Simulation summary

r2SCAN+SOC gives Hf2ZrTi3N6 (C2/m) (uniaxial [100] strain of +1.6%) a volume of 10.7 Å³ per atom.
DFT-LDA predicts that BaGa (R-3m) (uniaxial [11-20] strain of +3%) has a volume of 36.6 Å³ per atom.
MACE-MPA-0 (machine-learned potential) gives Ni3ZnSi2 (P6/mmm) a volume of 13.4 Å³ per atom.
PET-MAD-S 1.6 (machine-learned potential) gives Mo2Si (P-62m) a volume of 14.6 Å³ per atom.
DFT-LDA gives TiNb2B6 (R-3m) a volume of 8.7 Å³ per atom.
PET-OMat-S (machine-learned potential) predicts that NaInTe2 (I-42d) has a volume of 39.8 Å³ per atom. As measured, NaInTe2 (I4/mcm) has a volume of 31.53 Å³/atom (diffraction).
GFN1-xTB (tight binding) gives Si3Ge2Sn (I-4m2) (uniaxial [001] strain of -1.2%) a volume of 24.0 Å³ per atom.
DFT (PBEsol) predicts that ScRuCo2C (P4/mmm) (-2% biaxial strain parallel to (001)) has a volume of 11.2 Å³ per atom.